Simulation summary

crystal & space group & system & method & remark & result & lab value \\
\hline
ordered CdTe0.5Se0.5 & P3m1 & - & hybrid DFT (HSE06) & - & theoretical least direct gap 1.07 eV; theoretical band gap with spin-orbit coupling 0.78 eV & - \\
Nb3VO6(SO4)4 & P-1 & - & r2SCAN+rVV10 & - & volume 14.8 Å³/atom & - \\
As4Hf3NbSi4 & Pmma & - & DFT (r2SCAN) & - & bulk modulus 138 GPa & - \\
Al2GaN3 & Cmc21 & (010)-oriented surface & DFT (r2SCAN) & - & surface energy 2.23 J/m2 & - \\
InGaAl2P4 & Pmn21 & - & DFT (r2SCAN) & - & net moment 0.00 μB/atom & - \\
Ir2Mo & Cmcm & - & DFT (r2SCAN) & - & spin polarisation of the current, negative for the minority spin 0.00 %; lowest plasma frequency of any direction 4.50 eV; highest plasma frequency of any direction 7.26 eV; resistivity times mean free path 8.1 10⁻¹⁶ Ω m²; resistivity times mean free path, along the best axis 5.7 10⁻¹⁶ Ω m²; resistivity times mean free path, along the worst axis 13.8 10⁻¹⁶ Ω m² & - \\
Ni4Sb4Th3 & I-42m & - & DFT (r2SCAN) & - & energy of formation -0.67 eV/atom & - \\
AsLiO6Te & P-31c & - & DD-r2SCANH with spin-orbit coupling & - & theoretical band gap 6.27 eV & - \\
Al4CaO12Sr6Te & P4/mmm & - & DFT (r2SCAN) & - & energy of formation -3.09 eV/atom & - \\
CuLa3S7Si & P63 & - & hybrid DFT (HSE06) & - & volume 22.5 Å³/atom & - \\
NpB6O12 & R-3 & - & r2SCAN+rVV10 & the magnetic order is undecided & largest atomic moment 1.01 μB; magnetisation 0.06 T; lead of parallel spins over the best other order 0.0 meV per magnetic atom & - \\
RuOsTe4 & P21/c & (010) surface & r2SCAN+rVV10 & - & ionization energy 4.99 eV & - \\
double perovskite Ca3O6W & - & neutral vacancy on the oxygen sublattice & DFT (r2SCAN) & - & change of the net moment by a vacancy 0.00 μB & - \\
MoTe2 & Pmn21 & - & r2SCAN+rVV10 & - & bulk modulus 40 GPa & MoTe2 (P63/mmc): bulk modulus = 39.41 GPa (powder, synchrotron X-ray diffraction in a diamond anvil cell) \\
Co3NiPt5 & C2 & - & DFT (r2SCAN) & - & largest atomic moment 2.20 μB; magnetisation 0.83 T; size of the spin polarisation at Fermi level 54 %; lead of parallel spins over the best other order 58 meV per magnetic atom & - \\
ClCrO4Sc & C2/m & (001)-oriented surface & the study of adsorption in HSE06+D4 (starting from r2SCAN's structures) & - & adsorption energy of CO by HSE06+D4 -0.45 eV & - \\
Cu3Ni12V4Zn & P21/m & (001)-oriented surface, slab: large & RPBE & - & adsorption energy of H by RPBE -0.29 eV; adsorption energy of S by RPBE -0.90 eV; adsorption energy of H less that of S by RPBE 0.61 eV & - \\
CoMgO4Sn & Imma & - & DFT (r2SCAN) & - & bulk modulus 156 GPa & - \\
GeLa2MgO6 & R-3 & - & hybrid DFT (HSE06) & - & theoretical band gap 6.11 eV & - \\
Cd4Li3SbTe8 & P-4 & - & hybrid DFT (HSE06) & - & theoretical band gap 0.41 eV & - \\
Gd2Sn2O7 & Fd-3m & - & DFT (r2SCAN) & - & energy of formation -2.80 eV/atom & - \\
Mo3OTe3 & R-3 & - & DFT (r2SCAN) & - & net moment 0.14 μB/atom & - \\
GeLa2Se & I41/amd & - & DFT (r2SCAN) & - & shear modulus 39 GPa; Young's modulus 96 GPa & - \\
As10Cs3Ga13 & R-3 & - & DFT (r2SCAN) & - & energy of formation -0.41 eV/atom & - \\